Calculated properties

orthorhombic PdCo3Fe4 (space group Cmmm, orthorhombic) | PBE | magnetic moment 2.12 μ_B/atom
cubic SnBaN3 (space group Pm-3m, cubic), at 1.5 GPa | PBE | cell volume per atom 15.6 Å^3/atom
orthorhombic GeSiO4 (space group Cmmm, orthorhombic), +1.6% uniaxial strain along [100] | HSE06@PBE | calculated bandgap 4.95 eV
Bi2Se3 (space group Pnma), at 6 GPa | PBE | calculated bandgap 0.68 eV [lab value: Bi2Se3 (tetradymite, R-3m) at ambient pressure: band gap = 0.27 eV (298 K)]
cubic Ag2O (space group Pn-3m), +0.75% uniaxial strain along [110] | PET-MAD-S 1.6 (machine-learned potential) | cell volume per atom 18.0 Å^3/atom [lab value: unstrained Ag2O (Pn-3m): volume = 17.50 Å³/atom (diffraction)]
trigonal B2NSb (space group P3m1, trigonal) | LDA | cell volume per atom 11.6 Å^3/atom
SnSiO4 (space group Cmmm) | PBE | ΔE_f -1.86 eV per atom
orthorhombic AlIn6As4Sb3 (space group Imm2, orthorhombic), +1% biaxial strain in the (001) plane, other dimensions held | PBE+D3(BJ) | E(ε) − E(0) 2.045 meV per atom | mean biaxial stress (tension positive) 1.052 GPa
Cs3Rb3O2Br2 (space group Fmmm), +3% biaxial strain in the (001) plane, other dimensions held | SevenNet-l3i5 (machine-learned potential) | E(ε) − E(0) 7.487 meV per atom | mean biaxial stress (tension positive) 0.974 GPa
monoclinic MoHfSr2N4 (space group C2/m, monoclinic) | PBEsol | mean bond length between the Mo site and its 6 nearest neighbours 2.165 Å
monoclinic ZnMgSe2 (space group Cm, monoclinic), -2.4% uniaxial strain along [001] | GLLB-SC | calculated min. direct gap 3.197 eV
trigonal SnTiS2Se2 (space group P3m1, trigonal) | PBE (remark: doubtful: it includes the strain energy of another functional's geometry) | ΔE_f -0.73 eV per atom
Mo2GeSn (space group P3m1) | SevenNet-l3i5 (machine-learned potential) (remark: without LO-TO splitting) | highest-frequency Γ mode without LO–TO splitting 264 cm⁻¹
orthorhombic CdLa2Si (space group Amm2, orthorhombic) | PBE | cell volume per atom 28.8 Å^3/atom
rhombohedral SnZn5 (space group R32, rhombohedral), at 10 GPa | PBE | density of states within about 0.2 eV of the Fermi energy 0.307 states/eV per atom
monoclinic Al2Ga4P3As3 (space group Cm, monoclinic) | PET-OMat-S (machine-learned potential) | θ_D from elastic constants 382.9 K